compound & symmetry & system & lab value & theory & remark & result \\
\hline
GeSiO4 & Cmmm & (100) surface, 12.3 Å film & - & r²SCAN & - & mean distance to the nearest neighbour 1.763 Å; distance between the film's outermost nuclei 11.69 Å; shortest distance between two atoms 1.679 Å \\
Pd2Ge & P31m & Si substituting for Ge (site 1 of 2), 1 in 9 & - & PET-MAD-S 1.6 (machine-learned potential) & - & substitution energy -0.42 eV \\
β-cristobalite silica & I-42d & - & SiO2 (P42/mnm): optical gap = 8.75 eV (single crystal, 290 K, optical absorption threshold) & PBE0@PBE & - & theoretical smallest direct gap 8.492 eV \\
Pt$_{4}$S$_{2}$SbSe$_{5}$ & P3m1 & distant dopant pair & - & r²SCAN+SOC & doubtful: it includes the strain energy of another functional's geometry & interaction energy of the pair (negative for attraction) -0.123 eV \\
Cd2SSe & P3m1 & Au substituting for Cd (next to 3 S and 1 Se), 1 in 18 & - & PET-OMat-S+D3(BJ) (machine-learned potential) & - & substitution energy 1.96 eV \\
spinel iron chromite & - & neutral Li interstitial, 28-atom host supercell & - & revPBE & - & density of states within about 0.4 eV of the Fermi level 0.235 states/eV per atom; spin polarisation near the Fermi level 90.10 %; net spin moment of the cell 8.98 μB; largest spin moment on one atom 3.276 μB \\
CaNiZnP₂ & I4̄m2 & neutral phosphorus monovacancy, cell size N_atoms = 25 & - & PBE & - & density of states within about 0.4 eV of the Fermi level 0.386 states/eV per atom \\
FePt2Ni & Pmmm & (110) surface, 8.6 Å film & - & PBEsol & - & work function 5.32 eV \\
Ga$_{2}$PSb & R3m & Cd-on-Ga substitution (next to 1 P and 3 Sb), 12.5% Cd-doped & - & r²SCAN & - & lattice constant a 4.075 Å; lattice constant c 20.70 Å; mean distance from the doped site to its 4 nearest neighbours 2.627 Å; change in volume per atom 1.624 % \\
Ge$_{2}$HfSi$_{2}$Ti & C2 & (100) slab, film 8.8 angstroms in thickness & - & PBE & - & density of states within about 0.2 eV of the Fermi level 0.472 states/eV per atom \\
ThGeTe & I4/mmm & (100) surface, 6.3 Å film & - & PBEsol & doubtful & density of states within about 0.2 eV of the Fermi level 0.548 states/eV per atom \\
LiS$_{2}$Sb & C2/c & - & - & HSE03 & - & theoretical band gap 0.00 eV \\